Calculated properties

Within DFT-PBEsol, CuPtBa<sub>2</sub> (space group R3m) is found to have a computed bandgap of 0.00 eV. a (100)-oriented InCo<sub>2</sub>Hf<sub>2</sub> surface (space group P4/mbm) (10.6-Å-thick slab) was studied in hybrid DFT (HSE06), where its computed bandgap equals 0.00 eV. AlCo<sub>5</sub>MoTa (space group Amm2) was studied in HISS, where its computed bandgap equals 0.00 eV. Ga<sub>3</sub>As<sub>2</sub>Sb (space group Cmc2<sub>1</sub>) was studied in DFT-PBEsol, where its computed bandgap equals 0.00 eV. Within hybrid DFT (HSE06), a (100)-oriented La<sub>3</sub>GeS<sub>2</sub> surface (space group Immm) (8.5-Å-thick slab) is found to have a computed bandgap of 0.00 eV. Ag<sub>7</sub>Pt<sub>3</sub> (space group Pmm2) was studied in HSE12s, where its computed bandgap equals 0.00 eV. Within hybrid DFT (HSE06), a film, in (11-20) orientation, of BiZrHfSb (approx. thickness 10 Å, Sn instead of the outermost Bi) is found to have a computed bandgap of 0.00 eV. a (100)-oriented SnNb<sub>5</sub> surface (space group Cmmm) (6.9-Å-thick slab) was studied in hybrid DFT (HSE06), where its computed bandgap equals 0.00 eV. a (001)-oriented In<sub>2</sub>PdZr surface (space group Cmcm) (10.4-Å-thick slab) was studied in HISS, where its computed bandgap equals 0.00 eV. A two-dimensional structure of germanium phosphide (space group R-3m) (2-layer) was studied in HSE06+D3(BJ), where its computed bandgap equals 1.18 eV. Measurements on bulk GeP (C2/m) find a band gap of 0.9 eV. a (110)-oriented Pb<sub>3</sub>Au surface (space group I-42m) (8.5-Å-thick slab) was studied in HSE12s, where its computed bandgap equals 0.00 eV. Experimentally, bulk Pb3Au (I-42m) has a band gap of 0 eV (a metal, no gap). Within r2SCAN+D3(BJ)+SOC, a (010)-oriented BiAuPtBaSb surface (space group P2<sub>1</sub>/m) (7.2-Å-thick slab) is found to have a computed bandgap of 0.00 eV. The (100) surface of Zr2MoN3 (space group C2/m) (11.4 Å film) was studied in hybrid DFT (HSE06), where its computed bandgap equals 0.00 eV. InCsBr<sub>3</sub> (space group P-1) was studied in MS1, where its computed bandgap equals 3.08 eV. Within DFT (LDA), the (010) surface of BeZn2S3 (space group Imm2) (16.5 Å film) (remark: doubtful: the result may owe much to the strain of another method's geometry) is found to have a computed bandgap of 2.65 eV. a (110)-oriented Rh<sub>2</sub>SrAs<sub>2</sub> surface (space group P2<sub>1</sub>/c) (7.8-Å-thick slab) was studied in hybrid DFT (HSE06), where its computed bandgap equals 0.00 eV.